Calculated properties

- WSn2S2Se4 in P3m1: rVV10+SOC theoretical band gap 0.00 eV
- NbZn₂Al in #123: hybrid DFT (HSE06) theoretical band gap 0.00 eV
- ScTlSnBr₆ in #149, under uniaxial strain of -1.5% in the [11̄00] direction: hybrid DFT (HSE06) theoretical band gap 3.49 eV
- KMg4SbBi2 in P4/mmm, +0.8% uniaxial strain along [001]: hybrid DFT (HSE06) theoretical band gap 1.21 eV
- Pb₄SnS₅ in #166: DFT (LDA) theoretical band gap 0.00 eV [experimental value: Pb0.8Sn0.2S (alloy, Pnma): band gap 1.22 eV (295 K, diffuse reflectance)]
- Ti2Co in I4/mcm, on the lattice of Zr2Co: hybrid DFT (HSE06) theoretical band gap 0.00 eV [experimental value: unstrained Ti2Co (Fd-3m): band gap 0 eV (a metal, no gap)]
- ordered Sr₀.₅Ca₀.₅O in #123, under an applied pressure of 6 GPa: DSH theoretical band gap 6.43 eV
- As2Se3 in C2/m, +1.5% uniaxial strain along [100]: HSE06+D3(BJ) theoretical band gap 1.06 eV [experimental value: unstrained As2Se3 (amorphous): optical gap 1.76 eV (Tauc plot)]
- ScSF in #129, same cell size and shape as YSF: hybrid DFT (HSE06) theoretical band gap 1.93 eV
- Rb3OBr in Pm-3m: WC theoretical band gap 0.46 eV
- YLuSbTe in C2/m: hybrid DFT (HSE06) theoretical band gap 0.00 eV
- ordered Cs₁.₅Li₁.₅P in #166: DFT (r2SCAN) theoretical band gap 1.76 eV
- Ga₃AlP₃Sb in #160: HISS theoretical band gap 0.94 eV
- LaLu₃S₄TeSe in #1: optB88-vdW theoretical band gap 1.85 eV
- WSiO₄ in #109: hybrid DFT (HSE06) theoretical band gap 1.86 eV
- Ir₆Cu₃MgZn₂ in #35: SOGGA theoretical band gap 0.00 eV